Simulation summary

PW91 gives rhombohedral HgSnSeTe (R3m) a theoretical band gap of 0.0 eV.

DFT (PBE) gives a freestanding sheet of AlCrBr6 (keeping the CrFeBr6 lattice) a theoretical band gap of 1.7 eV.

HSE06@PBE predicts that tetragonal germanium dioxide (+1% (001) biaxial strain, out-of-plane dimension fixed) has a theoretical band gap of 3.2 eV. In experiments on unstrained GeO2 (rutile, P42/mnm), the band gap is 4.68 eV (10 K, optical absorption).

HSE06@PBE gives hexagonal PbZn3Te4 (P63mc) a theoretical band gap of 0.8 eV.

DFT (PBE) predicts that AsTe (Fm-3m) (-1% biaxial strain in the (111) plane) has a theoretical band gap of 0.0 eV.

HSE06 hybrid DFT gives tetragonal ordered Sn0.125Si0.875 (P-4m2) a theoretical band gap of 0.9 eV.

HSE06@PBE predicts that BaCdOS (Cmcm) has a theoretical band gap of 2.7 eV.

DFT (PBE) gives tetragonal SnTiBa2O6 (P4/mmm) (ε_biax = -1% in the (001) plane) a theoretical band gap of 2.3 eV.